DFT results

Ti2NiCd5 (space group I4/mmm) / MACE-MPA-0 (machine-learned potential) / bulk elastic modulus: 83 GPa
Mg3Zn3S4Te2 (space group P3m1) / PET-OMat-S (machine-learned potential) / formation energy per atom: -0.85 eV atom⁻¹
MnFePt2Ni4 (space group Pmm2), +1.6% biaxial strain in the (001) plane / DFT (PBEsol) / electronic density of states near the Fermi level (within about 0.2 eV): 0.839 states/eV per atom / DOS spin polarization near E$_F$: -21.10 % / largest on-site spin moment: 3.376 μ_B / energy difference ΔE with respect to the unstrained lattice: 5.075 meV atom⁻¹ / mean in-plane stress σ$_∥$ (positive = tensile): 4.144 GPa
TiMnIrSn (space group F-43m) / PBEsol+DMFT / largest screened d-shell local moment in the paramagnetic phase: 0.257 μ_B / maximum short-time (τ = 0) d-shell moment: 1.882 μ_B / effective mass enhancement: 1.441
Mo3Al2 (space group P4/mbm), at 10 GPa / MS-PBEl / volume per atom: 14.5 A^3/atom
CaFeSb$_2$ (space group P4/nmm), at 3 GPa / DFT (PBEsol) (remark: doubtful) / magnetocrystalline anisotropy per atom (positive favours an easy axis over an easy plane): -0.048 meV atom⁻¹
As$_2$BaCaMnO$_2$Zn$_2$ (space group I4mm) / DFT (PBEsol) / net magnetization: 0.48 μB/atom
PtPdGe2 (space group Pmn21), -0.75% biaxial strain in the (001) plane / hybrid DFT (HSE06) / computed band gap: 0.00 eV
Li2CaPbCl6 (space group R3) / r²SCAN-L (remark: doubtful) / harmonic mean of the directional hole effective masses: 2.787 mₑ
Pd$_4$Sc$_3$Zn$_2$ (space group C2/m) / PET-OMat-S (machine-learned potential) / volume per atom: 17.3 A^3/atom
C$_{18}$H$_{14}$O$_2$Se$_2$ (space group P$\bar{1}$), (010) plane strained biaxially by -0.75% / GW (G0W0 from HSE06) / computed E$_g$ (direct): 2.542 eV
Se$_3$Ta$_2$ (space group P2$_1$/m), (001) plane strained biaxially by +1.5% / PET-OMat-S (machine-learned potential) / energy difference ΔE with respect to the unstrained lattice: 2.761 meV atom⁻¹ / mean in-plane stress σ$_∥$ (positive = tensile): 1.387 GPa
VHg (space group Pm-3m) / RPA@PBEsol (remark: not the ground state; doubtful: it includes the strain energy of another functional's geometry) / total energy with respect to the P21/m structure: 130.6 meV atom⁻¹
YLuN2 (space group P-3m1) / SCAN0 / computed band gap: 1.91 eV
Fe$_3$Ni (space group P2/m), uniaxially strained by -1% along [100] / SevenNet-l3i5 (machine-learned potential) / volume per atom: 11.5 A^3/atom
Ba3SiO5 (space group I4/mcm) / rSCAN (remark: doubtful: it includes the strain energy of another functional's geometry) / formation energy per atom: -3.20 eV atom⁻¹
NiWO4 (space group P2/c), +3% uniaxial strain along [010] / DFT (PBEsol) / net magnetization: 0.33 μB/atom
Al$_3$AsN$_2$ (space group Cmc2$_1$), (001) in-plane biaxial strain of +2.25%, no out-of-plane cell relaxation / GLLB-SC / harmonic mean of the directional hole effective masses: 1.099 mₑ
Sc6GeTe3Se2 (space group C2/m) / DFT (r2SCAN) / elastic-constant Debye temperature T$_D$: 342.9 K
CdMg$_6$SiZn$_4$ (space group Cmmm) / DFT (r2SCAN) / volume per atom: 18.1 A^3/atom
NiRhTa$_5$V (space group P1), ordered P1 structure with 58% unlike-atom pairs / DFT (r2SCAN) / formation energy per atom: -0.19 eV atom⁻¹
BaCd$_6$Zn (space group P4/mmm), (110) in-plane biaxial strain of +2%, no out-of-plane cell relaxation / MS-B86bl / electronic density of states near the Fermi level (within about 0.2 eV): 0.476 states/eV per atom
NbTe4 (space group P4/mcc) / N12 / volume per atom: 28.3 A^3/atom; vs measured: volume 28.88 Å³/atom (diffraction)
Al$_2$CrGe$_2$Nb$_3$ (space group P3m1) / PET-OMat-S (machine-learned potential) (remark: not the ground state) / formation energy per atom: -0.05 eV atom⁻¹